Simulation summary

Al₂BiTe₄ (P4/nnc, No. 126) was studied in r2SCAN+rVV10, where its bismuth electric field gradient (Vzz) equals -63.4 ×10²¹ V/m², its Bi quadrupolar asymmetry parameter ηQ equals 0.00, its magnitude of CQ(Bi) equals 647 MHz, its max. NQR freq. (Bi) equals 108 MHz, its tellurium electric field gradient (Vzz) equals -12.8 ×10²¹ V/m² and its Te quadrupolar asymmetry parameter ηQ equals 0.27.
Bi₃GaPd₁₂ (P4/mmm, No. 123) was studied in r²SCAN, where its absorptive part of the interband relative permittivity at 3 eV equals 12 and its absorptive part of the interband relative permittivity at 5 eV equals 7.1.
IrTa₂Te₆ (C2/m, No. 12) was studied in r2SCAN+rVV10, where its Ir 5d PDOS at EF (states/eV/Ir atom) equals 0.42, its Ta 5d PDOS at EF (states/eV/Ta atom) equals 0.75, its Te 5s PDOS at EF (states/eV/Te atom) equals 0.014 and its Te 5p PDOS at EF (states/eV/Te atom) equals 0.31.
Within r2SCAN+rVV10, C₇H₁₀B₂O₅ (P1̄, No. 2) is found to have a formation enthalpy of -0.69 eV atom⁻¹.
Within r²SCAN, In₂Ag₃La₄ (C2/m, No. 12) is found to have a plasma energy ħω_p of 1.96 eV, a root mean square (RMS) electron velocity on the Fermi surface of 2.60 ×10⁵ m/s, a ρ·λ of 36.9 ×10⁻¹⁶ Ω m², a lowest Drude plasma frequency of 1.76 eV, an ωp,max of 2.16 eV and a product of resistivity and electron mean free path along the most favourable axis of 32.2 ×10⁻¹⁶ Ω m².
Within r2SCAN+U, AlCrAsO6 (P-31c) is found to have a stiffness coefficient c11 of 416 GPa, a stiffness coefficient c12 of 151 GPa, a stiffness coefficient c13 of 129 GPa, a stiffness coefficient c33 of 337 GPa, a stiffness coefficient c44 of 159 GPa and a stiffness coefficient c15 of -3.3 GPa.
FeMn₂Li₃O₆ (C2/m, No. 12) was studied in HSE, where its highest Fe on-site moment magnitude within atom-centered spheres equals 3.96 μ_B, its highest Mn on-site moment magnitude within atom-centered spheres equals 3.29 μ_B and its highest O on-site moment magnitude within atom-centered spheres equals 0.20 μ_B.
Within r2SCAN shifted to the HSE06 gap, Sr₆N₃H₂Cl (P3̄m1, No. 164) is found to have a direct optical absorption onset E_onset at 1 μm⁻¹ of 2.89 eV, a computed absorption onset relative to the band gap of 0.08 eV, a direct optical absorption onset E_onset at 10 μm⁻¹ of 3.26 eV, an α_direct at λ = 589 nm of 0.00 per μm and an ideal solar conversion efficiency of a 0.5 micron thick PV cell without phonon-assisted absorption of 5.8 %.
Within r²SCAN, Ni₂EuGe₂ (I4/mmm, No. 139) is found to have an occupation n_5d per Eu atom of 1.9, a DOS-weighted average of E − EF over occupied Eu 5d states of -3.54 eV, an occupation n_4f per Eu atom of 6.7, a DOS-weighted average of E − EF over occupied Eu 4f states of -0.37 eV, an occupation n_3d per Ni atom of 8.9 and a DOS-weighted average of E − EF over occupied Ni 3d states of -2.03 eV.
Rb₆HBr₃Cl₂ (C2/m, No. 12) was studied in r2SCAN+rVV10 shifted to the HSE06 gap, where its direct optical absorption onset E_onset at 1 μm⁻¹ equals 4.76 eV, its computed absorption onset relative to the band gap equals 0.16 eV, its direct optical absorption onset E_onset at 10 μm⁻¹ equals 5.09 eV, its α_direct at λ = 589 nm equals 0.00 per μm and its ideal solar conversion efficiency of a 0.5 micron thick PV cell without phonon-assisted absorption equals 0.0 %.
GaCu₅Ni₂ (Pbam, No. 55) was studied in r²SCAN, where its Re(ε) at 633 nm equals -13 and its imaginary part of the dielectric function at 633 nm equals 19.
Within r2SCAN+rVV10, lithium propionate (P2₁/c, No. 14) is found to have a mh* along b of 20 mₑ and a hole effective mass at 14° from the c* axis of 28 mₑ.
Within r²SCAN, CuFeIO6 (Pc) is found to have an energy above the convex hull of 19 meV/atom, a cohesion energy of 3.73 eV atom⁻¹, a ρ_calc of 5.86 g/cm3 and an E_form (SOC) of -0.731 eV atom⁻¹.
Within r²SCAN, FeThH₆ (R3̄m, No. 166) is found to have a density-of-states mass of conduction electrons of 3.9 mₑ, an effective density of states for electrons at T = 300 K of 1.9e+20 per cm³, a CB1–CB2 separation of 0.90 eV, a valence-band hole effective mass of 5.1 mₑ, a valence-band density-of-states effective mass of 18 mₑ and a valence band effective density of states Nv at 300 K of 1.9e+21 per cm³.
Within r²SCAN, In₄Au₂YCa (Amm2, No. 38) is found to have a plasma energy ħω_p of 3.51 eV, a root mean square (RMS) electron velocity on the Fermi surface of 6.82 ×10⁵ m/s, a ρ·λ of 28.5 ×10⁻¹⁶ Ω m², a lowest Drude plasma frequency of 3.14 eV, an ωp,max of 3.89 eV and a product of resistivity and electron mean free path along the most favourable axis of 23.0 ×10⁻¹⁶ Ω m².
CsBaUCl6 (P-31c) was studied in r2SCAN+U, where its shortest U–Cl distance equals 2.78 Å, its shortest Ba–Cl distance equals 3.07 Å and its shortest Cs–Cl distance equals 3.52 Å.
Within r²SCAN, Ca₈P₅Se (I4̄, No. 82) is found to have a Ca 3d PDOS at EF (states/eV/Ca atom) of 0.17, a P 3p PDOS at EF (states/eV/P atom) of 1.01 and a Se 4p PDOS at EF (states/eV/Se atom) of 0.12.
CdBaSb₂ (I4/mmm, No. 139) was studied in r2SCAN+rVV10, where its shear modulus G equals 26.8 GPa, its elastic modulus equals 65.9 GPa, its ν equals 0.23, its ρ_calc equals 6.45 g/cm3, its bulk modulus −V(∂P/∂V) equals 39.3 GPa and its elastic anisotropy (universal index) equals 0.24. Measurements on it find a density of 6.56 g/cm³ (SrZnBi2 type, single crystal, X-ray density, X-ray diffraction).
Within r²SCAN, Sc₄C₂BiS (P6̄m2, No. 187) is found to have a ratio of absorption cross-section to particle volume for a small sphere suspended in water at wavelengths of 400 to 700 nm of 16 μm²/μm³ and a ratio of absorption cross-section to particle volume for a small sphere suspended in water at wavelengths of 700 to 1350 nm of 7.3 μm²/μm³.
CrPO4 (P-1) was studied in r2SCAN+U, where its cell volume per atom equals 12.3 Å³ per atom. In the lab, CrPO4 (Imma) shows a volume of 11.74 Å³/atom (diffraction).
Within r²SCAN, Mn₄HfB₂ (Cmmm, No. 65) is found to have a DOS at the Fermi level (SOC included) of 0.40 per eV per atom and a spin-orbit-corrected cohesive energy E_coh of 4.82 eV atom⁻¹.
SnZn₁₂Au₆ (R3̄m, No. 166) was studied in r²SCAN, where its Re(ε) at 633 nm equals -25 and its imaginary part of the dielectric function at 633 nm equals 24.
Au₂EuCe (P2₁/m, No. 11) was studied in r²SCAN, where its density of states at the Fermi level equals 0.86 per eV per atom.
Within r2SCAN+U, Ag2CrF6 (P-1) is found to have a stiffness coefficient c24 of 5.7 GPa, a stiffness coefficient c25 of 0.0 GPa, a stiffness coefficient c26 of -8.1 GPa, a stiffness coefficient c34 of 8.6 GPa, a stiffness coefficient c35 of 13.1 GPa and a stiffness coefficient c36 of 6.4 GPa.
ZnAgHf₄ (P4/mmm, No. 123) was studied in r²SCAN, where its maximum ρλ over the transport axes equals 30.9 ×10⁻¹⁶ Ω m².
Within r²SCAN, InNb₄C₂N (P6̄m2, No. 187) is found to have a plasma energy ħω_p of 4.40 eV, a root mean square (RMS) electron velocity on the Fermi surface of 5.18 ×10⁵ m/s, a ρ·λ of 13.8 ×10⁻¹⁶ Ω m², a lowest Drude plasma frequency of 2.68 eV, an ωp,max of 5.05 eV and a product of resistivity and electron mean free path along the most favourable axis of 10.8 ×10⁻¹⁶ Ω m².
Within r2SCAN+rVV10, trifluorosulfonium tetrafluoroborate (Pnma, No. 62) is found to have a shortest B–F distance of 1.38 Å and a shortest S–F distance of 1.53 Å.
CeSnOSe2 (P4/nmm) was studied in HSE, where its computed bandgap energy equals 0.00 eV.
lanthanum gallium garnet (Ia3̄d, No. 230) was studied in HSE, where its computed Eg (direct) equals 4.77 eV and its computed band gap including spin-orbit coupling equals 4.77 eV.
Within r²SCAN, Al₃PtCa (Pnma, No. 62) is found to have a bandwidth of hyperbolic dispersion of 0.00 eV and a mean imaginary part of the interband dielectric function from 800 to 2500 nm of 38.
Within r²SCAN, MoGd₆O₁₂ (R3̄, No. 148) is found to have a stiffness coefficient c11 of 236 GPa, a stiffness coefficient c12 of 119 GPa, a stiffness coefficient c13 of 94.8 GPa, a stiffness coefficient c33 of 251 GPa, a stiffness coefficient c44 of 70.5 GPa and a stiffness coefficient c14 of -4.4 GPa.
SnNbHf (I4mm, No. 107) was studied in r²SCAN, where its occupation n_5p per Sn atom equals 2.8 and its DOS-weighted average of E − EF over occupied Sn 5p states equals -3.14 eV.